With PBEsol, we obtain for Zr₄Fe₆AlSb (P3̄m1, trigonal) (ferromagnetic configuration) a unit cell dimension a of 5.026 angstrom, a c of 8.203 angstrom, a crystal density of 7.855 g/cm³ and an average nearest-neighbor distance of 2.582 angstrom.
Calculations on orthorhombic tridymite (silica) (C222₁, orthorhombic) with PBEsol yield a unit cell dimension a of 5.001 angstrom, a unit cell dimension b of 8.877 angstrom, a c of 8.316 angstrom, a crystal density of 2.162 g/cm³ and an average nearest-neighbor distance of 1.615 angstrom. Measurements on it find a = 5.034, b = 8.755, c = 8.212 Å (diffraction, on the paper's own axes) and a density of 2.26 g/cm³ (α-tridymite, natural mineral).
With PBEsol, we obtain for ZrTa2N3 (P-3m1) a crystal density of 12.59 g/cm³, an average nearest-neighbor distance of 2.199 angstrom, a unit cell dimension a of 3.139 angstrom, a c of 7.655 angstrom and an average of the 6 shortest interatomic distances from the Ta site of 2.190 angstrom.
Calculations on ordered In₀.₅Al₀.₅P (P3m1, trigonal) with GLLB-SC yield a calculated smallest direct gap of 2.423 eV. Experiment gives In0.5Al0.5P (alloy, F-43m) a smallest direct gap of 2.61 eV (film, 6e+17 carriers per cm³, p-type cladding layer in laser structure, photoreflectance).
With EAM (force field), we obtain for NiAg (R-3m) (+1% uniaxial strain along [0001]) (remark: without LO-TO splitting) a highest optical phonon frequency at Γ of 218 cm^-1.
With LDA (VWN), we obtain for a free-standing 2D crystal of ordered W₀.₅Mo₀.₅Te₂ a density of states within about 0.2 eV of the Fermi energy of 0.167 states/eV per atom.
With PBE, we obtain for BaMgAgN (F4̄3m, cubic) a formation energy per atom of 0.42 eV atom⁻¹.
With PBEsol, we obtain for Au₂AgSn₂ (I4₁/amd, tetragonal) a formation energy per atom of -0.03 eV atom⁻¹.
With PET-MAD-S 1.6 (machine-learned potential), we obtain for InGaAl₂Sb₄ (Cm, monoclinic) an incompressibility of 47 GPa.
Calculations on a free-standing 2D crystal of nickel oxide (ε_biax = +0.75% in plane) with HSE03 (remark: doubtful: the cells may be in different spin or electronic states, so their differences needn't come from the stated change) yield a net magnetization of 0.67 Bohr magnetons per atom.
With PBEsol, we obtain for TiO2 (P3221) a lowest Γ-point phonon frequency excluding acoustic modes (imaginary reported as negative) of 19.97 cm^-1, a mean high-frequency relative permittivity of 3.664, a directionally averaged long-wavelength refractive index of 1.914 and a double refraction (ne − no) of 0.036. Measurements on TiO2 (anatase, I41/amd) find a refractive index of 2.52 (powder, pigment). Measurements on TiO2 (rutile, P42/mnm) find an electronic permittivity of 7.33 (low temperature) and a size of the birefringence of 0.2871 (single crystal, at 589 nm, positive uniaxial).
With GW (G0W0 from PBE), we obtain for SiGe (P-6m2) (+1.6% biaxial strain in the (0001) plane) a calculated E_gap of 0.78 eV. When Si0.5Ge0.5 (alloy, amorphous) is measured, the optical gap is 1.43 eV (film, hydrogenated a-Si,Ge:H, about 50 at.% Ge, magnetron sputtered, Tauc plot).
With r2SCAN+rVV10, we obtain for HfVO₄ (Cmmm, orthorhombic) (+0.8% axial strain in the [100] direction) a net magnetization of 0.17 Bohr magnetons per atom.
Calculations on GeSi₂O₆ (C2, monoclinic) with PET-OMat-S+D3(BJ) (machine-learned potential) yield an average volume per atom of 13.0 A^3/atom.
Calculations on Li7NbO6 (R3) (+3% biaxial strain in the (10-10) plane) with PBEsol yield an average volume per atom of 9.5 A^3/atom.
Calculations on CoPt₂Si₆ (I4/mmm, tetragonal) with r2SCAN (remark: doubtful: it includes the strain energy of another functional's geometry) yield a formation energy per atom of -0.44 eV atom⁻¹.
Calculations on a free-standing 2D crystal of BiSb₃S₆ with LDA (remark: doubtful: the cells may differ in a second way, such as a distortion that only some of them made, so their differences needn't come from the stated change) yield an E_vac − E_CBM of 3.91 eV.
Calculations on Ti₂WC₂Si (P6₃mc, hexagonal) with LAK (remark: doubtful: it includes the strain energy of another functional's geometry) yield a formation energy per atom of -0.59 eV atom⁻¹.
With GW (G0W0 from PBEsol), we obtain for ordered Mo₀.₅W₀.₅O₃ (P4mm, tetragonal) ((110) biaxial strain, ε = +2.4%) (remark: doubtful: the cells may differ in a second way, such as a distortion that only some of them made, so their differences needn't come from the stated change) a calculated smallest direct gap of 1.243 eV.
With optB88-vdW, we obtain for Al₂NbSbO₈ (Cm, monoclinic) (remark: doubtful: it includes the strain energy of another functional's geometry) a formation energy per atom of -2.64 eV atom⁻¹.
Calculations on LaMg2Ge2 (P-3m1) with PET-OMat-S (machine-learned potential) (remark: without LO-TO splitting) yield a highest optical phonon frequency at Γ of 233 cm^-1.
Calculations on ordered Cd₀.₁₂₅Zn₀.₈₇₅Te (R3m, rhombohedral) ((0001) biaxial strain, ε = +2%) with PBE yield a hole effective mass (harmonic mean over directions) of 0.222 m0, a strain-induced change in total energy of 5.985 meV per atom and a mean in-plane stress (negative in compression) of 1.610 GPa.
Calculations on a sheet of BiSbSe3 with PBE (remark: without LO-TO splitting) yield a highest optical phonon frequency at Γ of 190 cm^-1.
Calculations on cubic SrTiO3 (Pm-3m) (-3% biaxial strain in the (111) plane) with GLLB-SC yield a hole effective mass (harmonic mean over directions) of 1.403 m0.